Computed values

Crystal & Space group & Case & Method & Remark & Result & expt. \\
\hline
La2CaO4 & #227 & - & HSE & - & volume 18.6 Å³/atom & - \\
Mg2SnCdO4 & #25 & - & HSE & - & onset of strong absorption (10 per μm) 2.095 eV; reflectance at 589 nm 23.38 %; refractive index at 589 nm 2.772; extinction coefficient at 589 nm 0.492; refractive index at 193 nm 1.843; extinction coefficient at 193 nm 0.741 & - \\
ZrO2 & #137 & +2.25% shear deformation between [001] and [110] & WC & - & electron effective mass 0.76 m_e & - \\
RhRu & #51 & - & r²SCAN & - & density of states within about 0.2 eV of the Fermi level 1.098 states/eV per atom; mean Fermi velocity 4.133 10⁵ m/s & - \\
CuV2 & #69 & ε_biax = +2.4% in the (001) plane, all other strains zero & r²SCAN & - & mean distance to the nearest neighbour 2.550 Å; shortest distance from V to its first shell of neighbours 2.550 Å; longest distance from V to its first shell of neighbours 3.246 Å & - \\
Cu2Sb-type MnAlGe & P4/nmm & +1% uniaxial strain along [100] & r²SCAN & doubtful & energy relative to the unstrained cell 0.540 meV/atom; uniaxial stress, positive in tension 1.244 GPa & - \\
AlGaCo4Ti2 & #123 & ordered P4/mmm structure with 100% unlike-atom pairs & r²SCAN & - & lattice constant a 4.104 Å; lattice constant c 5.780 Å; density 7.304 g/cm³; mean distance to the nearest neighbour 2.507 Å & - \\
Hf2Ge & #140 & uniaxially strained by -1.5% along [110] & WC & doubtful & density of states within about 0.2 eV of the Fermi level 0.411 states/eV per atom & - \\
InAl5As3Bi3 & #156 & fixed InAl5As3Sb3 cell & r²SCAN & - & calculated smallest direct gap 0.149 eV & - \\
LuN2 & #225 & - & rMS-RPBEl & - & density of states within about 0.2 eV of the Fermi level 1.247 states/eV per atom; mean Fermi velocity 3.500 10⁵ m/s & - \\
Bi4CsTe6 & #12 & (100) in-plane biaxial strain of -1% & GGA-PBEsol & - & energy relative to the unstrained cell 1.731 meV/atom; mean in-plane stress, positive in tension -0.755 GPa & - \\
Nb3SbO8F4 & #25 & - & r²SCAN & doubtful & electron effective mass 0.66 m_e & - \\
CdSbP & #160 & - & vdW-DF-C09 & - & lowest optical phonon at the zone centre (negative if imaginary) 76.51 cm⁻¹ & - \\
Sr2PI & #166 & fixed Sr2AsI cell & HSE & - & calculated band gap 2.49 eV & - \\
BiGa4Nb4Sb3 & #107 & - & r²SCAN & - & density 8.652 g/cm³; mean distance to the nearest neighbour 2.773 Å; lattice constant a 5.292 Å; lattice constant c 16.79 Å; mean distance from the Ga site to its 8 nearest neighbours 2.735 Å & - \\
CrCuS2 & #194 & - & HSE & - & largest spin moment on one atom 3.001 μB & CrCuS2 (R3m): ordered moment = 2.37 μB (for Cr, by neutron diffraction) \\
Cd5MgSSe5 & P3m1 & - & PET-MAD-S 1.6 (machine-learned potential) & - & lowest optical phonon at the zone centre (negative if imaginary) 23.41 cm⁻¹ & - \\
ordered W0.5Mo0.5S2 & #187 & ordered P-6m2 structure with 50% unlike-atom pairs & r2SCAN+D3(BJ) & - & energy relative to the P-6m2 order with 0% unlike pairs -1.879 meV/atom & - \\
RbAlPH & P63mc & - & HSE & - & elastic constant C33 58.98 GPa; elastic constant C44 24.97 GPa; Poisson's ratio (Hill average) 0.231; longitudinal speed of sound in a polycrystal 5.304 km/s; transverse speed of sound in a polycrystal 3.139 km/s; elastic Debye temperature 370.9 K & - \\
TaRh2B4 & Immm & - & r²SCAN & - & bulk modulus 315 GPa & - \\
h-BN & #194 & uniaxial ε_[1-100] = -3.6%, ε_⊥ = 0 & GFN1-xTB (tight binding) & doubtful & hole mass (harmonic mean over directions) 1.209 m_e & - \\
Pt3Co3MoTi & #115 & - & GGA-PBEsol & - & calculated band gap 0.00 eV & - \\
MoTi3C3N & #160 & (10-10) in-plane biaxial strain of -2.25% & GGA-PBEsol & - & volume 9.5 Å³/atom & - \\
AlHg2NaS4 & #121 & - & r²SCAN & - & calculated band gap 1.33 eV & - \\
ordered MnSe0.5Te0.5 & #59 & - & GGA-PBEsol & not the ground state & volume 19.9 Å³/atom & - \\
Li2GeO3 & #36 & - & GGA-PBEsol & - & formation energy -2.05 eV/atom & - \\
Y2CaSrO8 & #8 & - & GGA-PBEsol & - & formation energy -2.46 eV/atom & - \\
MoCa2O4 & #139 & - & OFR2 & - & calculated band gap 0.00 eV & - \\
In3GaAsSb3 & R3m & -0.8% biaxial strain in the (10-10) plane & PET-OMat-S (machine-learned potential) & - & volume 32.9 Å³/atom & - \\
H4CdO2F2 & #12 & - & HSE06+BSE & - & binding energy of the lowest direct exciton 1.203 eV; energy of the lowest bright exciton 4.585 eV; refractive index at 589 nm with excitons 1.567 & - \\
VMoP2 & P-6m2 & - & PET-MAD-S 1.6 (machine-learned potential) & - & transverse speed of sound in a polycrystal 4.797 km/s; elastic Debye temperature 656.4 K & - \\
HgZnMg4As4 & #156 & - & WC & doubtful: the gap is so narrow that the bands may be crossed or inverted & calculated band gap 0.05 eV & - \\